We ran r²SCAN+rVV10+SOC on Be2Ge2P3Bi in C2 and found that its formation energy per atom is -0.13 eV/atom.
We ran GGA-PBEsol on Ti5Ru in Cmmm (+3% uniaxial strain along [100]) (remark: without LO-TO splitting) and found that its ω_max(Γ) is 250 cm-1.
We ran PET-OMat-S (machine-learned potential) on AlY2LaC in P4/mmm (remark: doubtful: the cell and its end members may not have kept one structure) and found that its energy relative to the composition-weighted average of Y3AlC and La3AlC in their Pm-3m forms is 37.78 meV per atom.
When cadmium telluride (+1.5% shear, axes [001] and [110]) is calculated with PET-OMat-S (machine-learned potential), the strain energy Es is 0.439 meV per atom and the τ is 0.268 GPa.
We ran HSE12s on Cu6Sc3InMg2 in Immm and found that its cell volume per atom is 16.6 Å³ per atom.
When Zn2NbTi in P4/mmm (-2% uniaxial deformation along [100]) is calculated with HSE (remark: without LO-TO splitting), the ω_max(Γ) is 297 cm-1.
We ran r²SCAN on B2PAs in P-4m2 ((100) plane strained biaxially by +1.5%) and found that its strain energy Es is 7.039 meV per atom and its average in-plane normal stress (+ tensile, − compressive) is 5.793 GPa.
When BaLiN in P42/mmc is calculated with LDA (remark: without LO-TO splitting), the ω_max(Γ) is 581 cm-1.
When cobalt pyroarsenate in C2/m (15 GPa) is calculated with PET-OMat-S (machine-learned potential), the cell volume per atom is 11.0 Å³ per atom. As measured, Co2As2O7 (P-1) at ambient pressure has a volume of 11.81 Å³/atom (295 K, diffraction).
We ran HSE12 on Zn4HgSTe4 in R3m and found that its me* is 0.14 m₀.
When Zn2Cd4Se5Te in P3m1 (0.5 GPa) is calculated with HSE, the theoretical smallest direct gap is 0.780 eV.
We ran GGA-PBEsol on ScNaTe2 in P63/mmc (remark: without LO-TO splitting) and found that its ω_max(Γ) is 253 cm-1.
When Zn2Cd2Se2TeS in P1 is calculated with HISS, the theoretical smallest direct gap is 2.251 eV and the harmonic mean of the directional hole effective masses is 0.309 m₀.
We ran GGA-PBEsol on Ga2RbKF6 in P1 and found that its arithmetic mean of the Voigt and Reuss shear moduli is 9.56 GPa, its Young's modulus (Voigt–Reuss–Hill average) is 24.56 GPa, its maximum zone-centre vibrational frequency of the computational cell is 571.4 cm-1, its energy relative to the composition-weighted average of RbGaF3 and KGaF3 in their P-1 forms is 1.889 meV per atom, its Poisson's ratio (Voigt–Reuss–Hill average) is 0.285 and its longitudinal wave speed cL in a polycrystal is 3.039 km s⁻¹.
When Ti3Si4C7 in R3m is calculated with GGA-PBEsol, the formation energy per atom is -0.14 eV/atom.
We ran HSE on Cu2FeSr3O6 in C2/m and found that its largest on-site spin moment is 2.744 μ_B.
We ran r²SCAN+D3(BJ)-ATM on Ti3Zn6Si2Ge in C2/m and found that its cell volume per atom is 14.1 Å³ per atom.
When Fe8Co3Ni in C2/m is calculated with MEAM (force field), the cell volume per atom is 11.6 Å³ per atom.
We ran HSE on Y2SbTe in P4/mmm (lattice parameters set to In2SbTe values) and found that its average DOS within approximately ±0.2 eV of the Fermi level is 0.306 states/eV per atom and its avg. Fermi velocity vF is 8.478 10⁵ m/s.
When ordered GaTe0.25S0.75 in P3m1 ((0001) plane strained biaxially by -1.5%) is calculated with vdW-DF2, the strain energy Es is 3.745 meV per atom and the average in-plane normal stress (+ tensile, − compressive) is -1.432 GPa.
We ran rVV10 on γ-indium monoselenide (-3% uniaxial deformation along [1-100]) and found that its strain energy Es is 4.306 meV per atom and its axial stress under uniaxial loading (tensile positive) is -1.490 GPa.
We ran HSE on Pt4S2SeOTe4 in Cm (remark: doubtful: it includes the strain energy of another functional's geometry) and found that its energy relative to the composition-weighted average of Pt2SSeTe2 and Pt2SOTe2 in their P3m1 forms is 10.81 meV per atom.
We ran r²SCAN on Au2RbCsO4 in Amm2 (remark: without LO-TO splitting) and found that its ω_max(Γ) is 604 cm-1.
When CoMo2 in I4/mcm is calculated with PET-OMat-S (machine-learned potential), the compression modulus is 243 GPa.
We ran r²SCAN on Ti2Ge in P63/mmc and found that its cell volume per atom is 15.6 Å³ per atom.
We ran r²SCAN on La2Ag in I4/mmm and found that its c-axis resistivity–mean free path product is 12.98 10⁻¹⁶ Ω m².
When SrB2Te4 in Cccm is calculated with mBJ (remark: doubtful), the harmonic mean of the directional hole effective masses is 0.507 m₀.
When PtHf2S2Se4 in P3m1 is calculated with HISS, the theoretical E_gap is 1.14 eV.
We ran vdW-DF3-opt2 on MgCa3Te4 in Pm-3m and found that its theoretical E_gap is 0.26 eV.
We ran vdW-DF2 on Lu2Ba3O6 in I4/mmm and found that its formation energy per atom is -3.53 eV/atom.
When TiScP in P4/nmm is calculated with r²SCAN, the average DOS within approximately ±0.4 eV of the Fermi level is 0.744 states/eV per atom.
We ran HSE on Bi2NiLa in P4/nmm and found that its formation energy per atom is -0.69 eV/atom.